DFT results

NaVSi₂O₆ pyroxene
functional: B3LYP
calculated electronic band gap: 3.4 eV

triclinic CuWO₄
functional: optB88-vdW
spin moment of copper: 0.57 μB
expt.: ordered moment = 0.67 μB (for Cu)